Computed values

Within DFT (r2SCAN), Al11CuTi4 (#139) is found to have a theoretical electronic band gap of 0.0 eV.
Within HSE06 with spin-orbit coupling, BiNaS2 (#141) is found to have a theoretical electronic band gap of 0.2 eV. Experimentally, BiNaS2 (alloy, Fm-3m) has a band gap of 1.4 eV (nanostructure, optical absorption).
Within hybrid DFT (HSE06), Cs2Se5Th2 (#36) is found to have a theoretical electronic band gap of 2.9 eV.
Within hybrid DFT (HSE06), AsSeBr (P21/c) is found to have a theoretical electronic band gap of 2.3 eV.
MoSeTe (#160) was studied in rev-vdW-DF2, where its theoretical electronic band gap equals 0.7 eV.
AsGd16O40Si7 (#1) was studied in hybrid DFT (HSE06), where its theoretical electronic band gap equals 2.3 eV.
Within hybrid DFT (HSE06), HfK2S3SeZn (#8) is found to have a theoretical electronic band gap of 2.0 eV.
Ca3PbSe4 (#13) was studied in G0W0 with spin-orbit coupling, where its theoretical electronic band gap equals 3.3 eV.